{"formula": "Ga3InCu", "sg": "I4mm, tetragonal", "xc": "DFT-r2SCAN", "energy of formation [eV/atom]": 0.00}
{"formula": "Ta2CaO6", "sg": "Immm, orthorhombic", "xc": "DFT-r2SCAN", "volume [Å³/atom]": 13.1, "expt.": "Ta2CaO6 (Pnma): volume = 12.41 Å³/atom (diffraction)"}
{"formula": "Sn7HfBa8O24", "sg": "I4/mmm, tetragonal", "xc": "r2SCAN, averaged at 300 K", "mean hole mass [mₑ]": 1.99}
{"formula": "NbDyPb2O6", "sg": "R3, rhombohedral", "xc": "DFT-r2SCAN", "volume [Å³/atom]": 14.7}
{"formula": "Hf3CuH4", "sg": "P4/mmm", "xc": "DFT-r2SCAN", "net moment [μB/atom]": 0.00}
{"formula": "Ag2Na2K2Se3", "sg": "I4mm, tetragonal", "xc": "DFT-HSE06", "net moment [μB/atom]": 0.00}
{"formula": "hexagonal ZrBaSe3", "sg": "P63/mmc, hexagonal", "xc": "r2SCAN+rVV10", "density [g/cm³]": 5.45, "energy above competing phases [meV/atom]": 76, "cohesive energy [eV/atom]": 5.15, "states at Fermi level [per eV per atom]": 0.04}
{"formula": "Tc2ThSi2", "sg": "I4/mmm, tetragonal", "case": "element: Tc", "xc": "PBEsol, harmonic", "root-mean-square displacement of Tc along one axis at 298 K by PBEsol [Å]": 0.077}
{"formula": "RbBr2Cl", "sg": "Pnma, orthorhombic", "xc": "r2SCAN+rVV10", "energy of formation [eV/atom]": -1.19}
{"formula": "Sn2BaS2", "sg": "P-3m1, trigonal", "xc": "r2SCAN+rVV10", "volume [Å³/atom]": 34.4}
{"formula": "FeAsS", "sg": "P21", "xc": "DFT-r2SCAN", "volume [Å³/atom]": 14.3, "expt.": "FeAsS (P-1): volume = 14.54 Å³/atom (diffraction)"}
{"formula": "RbGeH3", "sg": "P21/m, monoclinic", "xc": "a fit to the RPA's screening (on r2SCAN's bands)", "inverse range of the screening [Å⁻¹]": 1.12}